Simulation summary

Formula; Space group; Case; Functional; Remark; Effective mass of electrons [m₀]; experiment
SnSi₂O₆; C222, #21; -; DFT-PBEsol; -; 0.65; -
AlSc₅GaN₇; Cm, #8; -; DFT-PBEsol; -; 0.30; -
AlF3; Pm-3m; +2% biaxial strain in the (001) plane; r2SCAN+D3(BJ); -; 0.55; -
CsRbClI; R3m, #160; -; DFT (LDA); -; 0.34; -
ScLuIn2O6; P-3m1; -; WC; -; 0.28; -
alpha-gallium sesquioxide; -; -1.5% biaxial strain in the (11-20) plane; DFT-PBE; -; 0.22; Ga2O3 (alpha (corundum, rhombohedral), R-3c): electron mass = 0.297 m_e (film, in the basal plane, infrared ellipsometry)
BiAlO3; R3m; -; TPSS; -; 0.28; -
ZnGaAlO₄; R3m, #160; -; DFT (LDA); -; 0.28; -
tetragonal zirconium oxide sulfide; -; -; DFT-r2SCAN; -; 0.43; -
HgCdS₂; Cm, #8; on the lattice of HgZnS2; DFT-PBE; -; 0.07; -
Ba₂PbSnF₈; P4mm, #99; -; GLLB-SC; -; 0.67; -
LuInGa₂O₆; R3, #146; -; DFT-PBEsol; -; 0.26; -
Ga₄Se₃S; P3m1, #156; +2% biaxial strain in the (0001) plane, other dimensions held; PBE+D3(BJ); -; 0.12; -
zinc(II) fluoride; P3₁21, #152; -; DFT (LDA); -; 0.50; -
BaSrHf2O6; P4/mmm; -; DFT-r2SCAN; -; 0.48; -
GeTiO3; Amm2; -; WC; doubtful; 1.56; -
GaAlO3; Cm; -4.5% biaxial strain in the (001) plane; DFT-PBEsol; -; 0.33; -
Sc₂InGaO₆; R3, #146; +1.5% biaxial strain in the (0001) plane; DFT-r2SCAN; -; 0.43; -
In₂AlN₃; Cmc2₁, #36; +2.25% biaxial strain in the (100) plane, other dimensions held; PBEsol+D3; -; 0.09; -
GeSi₆C₇; R3m, #160; -; GFN1-xTB (tight binding); -; 0.52; -
Zn₄GeSiO₈; I-4, #82; -; DFT-PBE; -; 0.30; -
NbVMoO₈; Cm, #8; -; DFT-PBEsol; -; 1.04; -
brannerite-type thorium titanate; -; +3% uniaxial strain along [001]; DFT (LDA); doubtful; 1.70; -
rock-salt RbBr; Fm-3m; -1% biaxial strain in the (001) plane; DFT-PBE; -; 0.37; -
Cd₂ZnCl₆; P-3m1, #164; +4.5% uniaxial strain along [11-20]; PBE+D4; -; 0.37; -
ZrSn₂S₆; C2/m, #12; -; DFT-PBEsol; -; 0.72; -
Zn₅S₃Se₂; R3m, #160; -; DFT (LDA); -; 0.14; -
tungsten(IV) sulfide; P6₃/mmc, #194; -; DFT-PBE; -; 0.51; -
zirconium titanate; C2, #5; -; DFT-PBE; -; 1.21; -
half-Heusler TaFeSb; F-43m; -; WC; -; 0.34; -
MgPbO₂; P4mm, #99; -; rev-vdW-DF2; -; 0.64; -
lithium zinc phosphide; F-43m, #216; -; DFT-PBE; doubtful: the result may have an error that comes from the set-up or the analysis; 0.32; -